Lattice constant a: theory against experiment

Ba2ScRuO6 (Fm-3m). Calculations give 8.11 Å with GGA-PBEsol. Experiment gives 8.121 Å (powder, combined neutron and synchrotron X-ray Rietveld refinement).

Rb3FeF6 (Fm-3m). Calculations give 9.243 Å with PBE+U. Experiment gives 8.88 Å (cubic).

Heusler TiAu2In. Calculations give 6.56 Å with GGA-PBEsol. Experiment gives 6.527 Å (diffraction).

W3Ni2N (P4132). Calculations give 6.625 Å with r²SCAN. Measurements give 6.663 Å (powder X-ray diffraction).

PaC (Fm-3m). Calculations give 5.03 Å with GGA-PBEsol. Experiment gives 5.061 Å (NaCl type), 5.067 Å (NaCl type) and 5.057 Å.

BaNb3O6 (R3m). Calculations give 12.15 Å with GGA-PBEsol. Measurements give 11.433 Å (diffraction).

Ruddlesden-Popper Sr3Mo2O7 (I4/mmm). Calculations give 3.993 Å with GGA-PBE and 3.95 Å with GGA-PBEsol. Experiment gives 3.967 Å (powder, X-ray diffraction).

LiMnTiF6 (P321). Calculations give 8.848 Å with PBE+U. Experiment gives 8.753 Å and 8.755 Å (trigonal, LiMnGaF6 type).

LaAl2Ge2 (P-3m1). Calculations give 4.28 Å with GGA-PBEsol, 4.288 Å with r²SCAN and 4.337 Å with GGA-PBE. Experiment gives 4.297 Å (powder, X-ray diffraction).

C1b PtMnSb. Calculations give 6.229 Å with GGA-PBE, 6.141 Å with GGA-PBEsol and 6.213 Å with r²SCAN. Measurements give 6.201 Å (C1b, slowly cooled from 850 C, ordered) and 6.195 Å (diffraction).

PbSb2O6-type SrSb2O6. Calculations give 5.304 Å with GGA-PBEsol, 5.292 Å with r²SCAN and 5.353 Å with GGA-PBE. In the lab it is 5.272 Å and 5.272 Å (294 K, diffraction).

CeSb (Fm-3m). Calculations give 6.263 Å with GGA-PBEsol. Measurements give 6.411 Å (NaCl type), 6.4 Å (NaCl type (B1)), 6.41 Å (rock salt) and 6.399 Å (NaCl type).